Simulation summary

Calculations on CBrN (P4/nmm, tetragonal) with rVV10 yield a volume of 22.0 A^3/atom.
Calculations on Co2Ni3PtSn6 (Pm) with r²SCAN-L yield a calculated band gap of 0.00 eV.
Calculations on Si (C2/m) (+3.6% biaxial strain in the (010) plane, other dimensions held) with WC yield a calculated band gap of 0.56 eV. Measurements on unstrained Si (phase not stated) find a band gap of 1.12 eV (near room temperature).
Calculations on CrAlF<sub>6</sub> (chromium aluminum fluoride) (Fm-3m, cubic) with HSE06 hybrid DFT yield a largest atomic spin magnetic moment of 2.572 μB.
With r2SCAN meta-GGA, we obtain for Co<sub>3</sub>Ag<sub>6</sub>Sn<sub>2</sub>Bi intermetallic (P3m1, trigonal) a volume of 17.8 A^3/atom.
With BEEF-vdW, we obtain for Ta2As2SO (P-1) a D(E) averaged from about 0.4 eV below to about 0.4 eV above E<sub>F</sub> of 0.383 states/eV per atom.
With r2SCAN meta-GGA, we obtain for Co2N (Pbcn) a D(E) averaged from about 0.4 eV below to about 0.4 eV above E<sub>F</sub> of 0.939 states/eV per atom, a Voigt–Reuss–Hill shear modulus of 88.19 GPa, an E<sub>VRH</sub> of 240.2 GPa, a ν<sub>H</sub> of 0.362, a speed of sound (longitudinal, polycrystalline) of 7.027 km/s and a v<sub>t</sub> (polycrystal) of 3.270 km/s.
Calculations on V<sub>2</sub>WFe intermetallic (Fm-3m, cubic) with BLYP (remark: doubtful) yield a ⟨v<sub>F</sub>⟩ of 2.330 10⁵ m/s.
With r²SCAN+rVV10, we obtain for arsenic monoselenide (AsSe) (P2<sub>1</sub>/c, monoclinic) (under 6 GPa pressure) a calculated smallest direct gap of 1.076 eV.
With rev-vdW-DF2, we obtain for HP1-silicon disulfide (P2<sub>1</sub>/c, monoclinic) (uniaxial strain ∥ [001]: -2.4%) a volume of 22.4 A^3/atom. Experimentally, unstrained SiS2 (I-42d) has a volume of 21.34 Å³/atom (diffraction).
With AM05, we obtain for cubic perovskite strontium stannate a volume of 13.5 A^3/atom. When SrSnO3 (Pnma) is measured, the volume is 13.07 Å³/atom (diffraction).
With SG4, we obtain for Ba<sub>2</sub>C<sub>2</sub>Br (C2/c, monoclinic) a D(E) averaged from about 0.2 eV below to about 0.2 eV above E<sub>F</sub> of 0.414 states/eV per atom.
With r2SCAN meta-GGA, we obtain for Fe2Al3 (I4/mmm) (remark: doubtful) a net spin moment of 0.02 μB per atom.
With TM, we obtain for Mg2ZnAs2 (Ibam) (-1.5% uniaxial strain along [001]) an E<sub>strained</sub> − E<sub>unstrained</sub> of 0.991 meV/atom and an axial stress under uniaxial loading (tensile positive) of -1.079 GPa.
With r²SCAN+D3(BJ), we obtain for CClN (I4mm, tetragonal) (remark: doubtful) an average electron effective mass of 1.25 m0.
Calculations on Cs<sub>2</sub>MoF<sub>5</sub> (cesium molybdenum fluoride) (P4/mmm, tetragonal) with PET-OMat-S (machine-learned potential) yield a B<sub>0</sub> of 20 GPa.